First-principles data

Y2Cu(SO4)2(TeO3)2 (P-1) | DFT-r2SCAN | volume 13.3 Å3/atom; vs expt.: volume = 13.27 Å³/atom (298 K, diffraction)
monoclinic C8H8Br2CoN2S2 (11-1) (C2/c), top layer H, then H and C, from the bulk band edges | DFT-HSE06 | electron affinity 3.77 eV
γ-gallium(II) selenide (R3m), bromine substitutional on selenium, site at 0 0 0.29, multiplicity 3, Wyckoff letter a | DFT-HSE06 | (0/+) charge transition level above the VBM 1.33 eV | (0/+) charge transition level below the CBM 0.50 eV | (-/0) charge transition level above the VBM 1.37 eV | (-/0) charge transition level below the CBM 0.46 eV
Mg2CdSe3 (Cc), interstitial Mg | DFT-HSE06 (remark: further charges may be stable) | (+/2+) charge transition level above the VBM 2.69 eV | (+/2+) charge transition level below the CBM 0.19 eV | (0/+) charge transition level above the VBM 2.84 eV | (0/+) charge transition level below the CBM 0.05 eV
orthorhombic perovskite calcium zirconium oxide (100), top layer 2 O, then CaO | DFT-r2SCAN | Δz of surface O (positive away from the slab center) -0.29 Å
monoclinic ordered CuAlTe1.5Se0.5 (001) (C2), top layer Te, then Al, from the bulk band edges | r2SCAN+rVV10 | ionization potential (IP) 5.10 eV
β-trilithium phosphate (Pmn21), self-localized hole | DFT-r2SCAN | polaron self-trapping energy 0.95 eV | level position above the VBM 2.61 eV | strain energy of the distorted lattice 1.66 eV
monoclinic TiPaCl6 (C2/m) | r2SCAN+U+rVV10 | exfoliation energy (E_exf) 12.9 meV/Å² | E_exf 63 meV atom⁻¹ | depth of the monolayer valence band maximum below the vacuum level 5.32 eV
tetragonal Ga4Ba (101) (I4/mmm), top layer Ba, then Ga | DFT-r2SCAN | WF 1.91 eV
α-hafnium tungstate, vacant oxygen site, site at 0.48 0.48 0.48, multiplicity 4, Wyckoff letter a | DD-RSH-CAM | (+/2+) charge transition level above the VBM 4.70 eV | (+/2+) charge transition level below the CBM 2.79 eV | (0/+) charge transition level above the VBM 6.01 eV | (0/+) charge transition level below the CBM 1.47 eV
Mg2BrCl3 (R-3m), Pm on Mg's site, site 3a at 0 0 0 | DD-RSH-CAM (remark: 4f levels left out) | (0/+) charge transition level above the VBM 5.82 eV | (0/+) charge transition level below the CBM 2.60 eV | (-/0) charge transition level above the VBM 7.47 eV | (-/0) charge transition level below the CBM 0.95 eV | (2-/-) charge transition level above the VBM 7.73 eV | (2-/-) charge transition level below the CBM 0.69 eV
orthorhombic In4IrSr (100) (Pmma), top layer In, then In and SrIrIn and, on the other side, top layer In, then SrIrIn | DFT-r2SCAN | mean surface energy γ 1.02 J m⁻² | average of the principal surface stresses (mean of both faces, tension positive) -0.1 N/m
orthorhombic Sn2Pt2VSc (011) (Pmn21), top layer Sn, then ScPtSn, from the bulk band edges | DFT-HSE06 | electron affinity 3.82 eV
orthorhombic Al2SrSe4 (Cccm), magnesium substitutional on aluminum | r2SCAN+rVV10 with HSE06 band edges | emission linewidth at 300 K for electron capture by the 0 charge state 0.46 eV
Al2SbAs (P-4m2), Si on Al's site | r2SCAN+rVV10 with HSE06 band edges | (0/+) charge transition level above the VBM 1.31 eV | (0/+) charge transition level below the CBM 0.02 eV
C15 Zn2Zr (110), top layer Zn, then ZrZn | DFT-r2SCAN | WF 4.41 eV